PBEsol run on GaScO3 (R-3), -0.75% uniaxial strain along [11-20] finished: V/N = 10.6 Å3/atom
PBE+D3(BJ) run on hexagonal GaP finished: calculated minimum direct band gap = 1.368 eV [experiment: GaP (P63mc): band gap = 2.19 eV (nanostructure, film, 10 K, photoluminescence excitation)]
r²SCAN run on CdRbCl3 (P6_3mc, #186) finished: calculated minimum direct band gap = 4.207 eV
PBEsol run on Cd3Au (Pm-3m, #221), (001) biaxial strain, ε = +0.8% finished: electronic DOS in a window of about ±0.2 eV centered on the Fermi energy = 0.291 states/eV per atom, E_strain = 0.153 meV atom⁻¹, average in-plane stress (tensile positive) = 0.227 GPa
MACE-MPA-0 (machine-learned potential) run on HfZrPb2O6 (Amm2, #38) (remark: without LO-TO splitting) finished: maximum zone-center phonon frequency (no LO-TO splitting) = 697 cm^-1
GW (G0W0 from PBE) run on fluorite CdF2 (Fm-3m), on the lattice of CaF2 finished: calculated minimum direct band gap = 6.291 eV [experiment: unstrained CdF2 (Fm-3m): smallest direct gap = 8.7 eV]
PBEsol run on cubic ScN, shear strain of +2.25% between the [110] and [001] directions finished: calculated band gap = 0.00 eV [experiment: unstrained ScN (Fm-3m): band gap = 0.9 eV]
r²SCAN run on NbTaC (P3m1, #156) finished: electronic DOS in a window of about ±0.2 eV centered on the Fermi energy = 0.243 states/eV per atom, mean Fermi velocity ⟨vF⟩ = 4.003 10⁵ m/s
HSE06@PBE run on Ba2BiNbO6 (Amm2) finished: calculated band gap = 1.59 eV [experiment: Ba2BiNbO6 (double perovskite, R-3): band gap = 2.8 eV (film, 300 K, UV-vis-NIR absorption)]
revPBE+D3 run on zinc-blende GaN, +1.6% uniaxial strain parallel to [001] finished: lowest Γ-point phonon frequency excluding acoustic modes (imaginary reported as negative) = 569.1 cm^-1
WC run on CdMn5Te (P4/mmm, #123) finished: calculated band gap = 0.00 eV
PBE run on NiAs-type MnSb (P6_3/mmc, #194) finished: lattice parameter along the a axis = 4.093 angstrom, length of lattice vector c = 5.600 angstrom, calculated density = 7.223 g/cm^3, mean NN distance = 2.747 angstrom, shortest Mn–X distance (X in the first shell) = 2.747 angstrom, longest Mn–neighbour distance in the first coordination sphere = 2.800 angstrom [experiment: a = 4.13, c = 5.79 Å (NiAs type (B8)), density = 6.9 g/cm³]
PBE+U run on HgEu2Li2 (P4/mbm, #127) finished: formation energy per atom = -0.14 eV/atom
PET-OMAD-S (machine-learned potential) run on Ca2ZnO2Cl2 (I4/mmm) (remark: without LO-TO splitting) finished: maximum zone-center phonon frequency (no LO-TO splitting) = 599 cm^-1
r²SCAN run on NiFeB2 (Pmn2_1, #31) (remark: doubtful) finished: electronic DOS in a window of about ±0.2 eV centered on the Fermi energy = 0.314 states/eV per atom
PBEsol run on wurtzite AlP finished: V/N = 20.4 Å3/atom
PBEsol run on fluorite-type LuH2 (Fm-3m, #225) finished: electronic DOS in a window of about ±0.2 eV centered on the Fermi energy = 0.192 states/eV per atom, mean Fermi velocity ⟨vF⟩ = 7.195 10⁵ m/s
PBE run on Ca3SSe2 (P-6m2, #187), ordered P-6m2 structure with 38% unlike-atom pairs finished: lattice parameter along the a axis = 4.095 angstrom, length of lattice vector c = 10.61 angstrom, calculated density = 3.342 g/cm^3, mean NN distance = 2.942 angstrom
PBE run on AgNa5F6 (P2/m, #10) finished: lowest Γ-point phonon frequency excluding acoustic modes (imaginary reported as negative) = 66.61 cm^-1
BLYP run on HfTi (Pmm2, #25) finished: V/N = 20.3 Å3/atom
revPBE run on Al2IrNb (I-4m2, #119) finished: V/N = 15.7 Å3/atom
optB88-vdW run on VAsBr (P3m1, #156), uniaxial [1-100] strain of +2%, laterally clamped finished: calculated band gap = 0.00 eV
PBEsol run on WC-type TaC (remark: without LO-TO splitting) finished: maximum zone-center phonon frequency (no LO-TO splitting) = 524 cm^-1
WC run on Fe8NbHf3 (P3m1, #156) finished: magnetic moment per atom = 0.93 μ_B/atom
PBEsol run on MoWO6, two-dimensional (2D) nanosheet (remark: doubtful) finished: ionization potential (IP) = 8.69 eV
r²SCAN run on MnIrSb (F-43m, #216), keeping the NiMnSb lattice finished: magnetic moment per atom = 1.02 μ_B/atom [experiment: unstrained MnIrSb (C1_b half-Heusler, F-43m): saturation moment per atom = 1.27 μB]
GW (G0W0 from PBEsol) run on ZrMg2GeO6 (R3, #146) finished: calculated minimum direct band gap = 5.786 eV
MACE-MPA-0 (machine-learned potential) run on HfBe5 (P6/mmm, #191), shear strain of +3% between the [1-100] and [0001] directions finished: E_strain = 3.941 meV atom⁻¹, τ_shear = 4.146 GPa
PET-MAD-S 1.6 (machine-learned potential) run on AlGaNP (P3m1, #156) finished: incompressibility = 123 GPa
r²SCAN run on AlY2N3 (C2/m, #12) finished: formation energy per atom = -1.48 eV/atom
PBEsol run on Ga4P3As (Amm2, #38) finished: aggregate shear-wave velocity VS = 3.358 km/s, ΘD (elastic) = 403.8 K
r²SCAN run on AlLuLa2O6 (C2/m, #12) finished: lattice parameter along the a axis = 9.717 angstrom, lattice constant b = 5.616 angstrom, length of lattice vector c = 5.673 angstrom, calculated density = 7.493 g/cm^3, mean NN distance = 2.038 angstrom, cell angle beta (conventional cell) = 124.5 degrees